{"compound": "ε-InSe", "system": "at a pressure of 6 GPa", "method": "LDA", "calculated band gap Eg [eV]": 0.55, "expt.": "InSe (P-6m2) at ambient pressure: band gap 1.31 eV (4 K, near-band-edge photoluminescence peak)"}
{"compound": "SnSi7", "space_group": "P3m1", "method": "r2SCAN+SOC", "calculated band gap Eg [eV]": 0.00}
{"compound": "trigonal TaPt2SSe5", "space_group": "P3m1", "system": "under biaxial strain of +1.6% in the (0001) plane, other dimensions fixed", "method": "HSE06+D3(BJ)", "calculated band gap Eg [eV]": 0.00}
{"compound": "monoclinic SrCaSn2Te3S", "space_group": "Pm", "method": "r²SCAN", "volumetric mass density [g cm⁻³]": 4.923, "mean nearest-neighbour distance [Å]": 2.949, "cell parameter a [Å]": 7.804, "b [Å]": 4.485, "c [Å]": 7.880, "lattice parameter β (conventional cell) [°]": 107.5}
{"compound": "Cu3Ir4Pb2", "space_group": "P-3m1", "method": "rVV10", "density of states N(E) averaged over approximately EF ± 0.2 eV [states/eV per atom]": 0.568}
{"compound": "rhombohedral InTaF6", "space_group": "R-3", "method": "HSE06", "ΔEf [eV per atom]": -3.03}
{"compound": "monoclinic Rb2HfBr4I2", "space_group": "C2/m", "method": "PET-OMat-S (machine-learned potential)", "remark": "without LO-TO splitting", "top zone-centre optical mode [cm-1]": 188}
{"compound": "TaPd2", "space_group": "Immm", "method": "r²SCAN", "remark": "doubtful: the average over energy may be far from the value at the Fermi level itself, and can even change the other way", "density of states N(E) averaged over approximately EF ± 0.2 eV [states/eV per atom]": 0.557}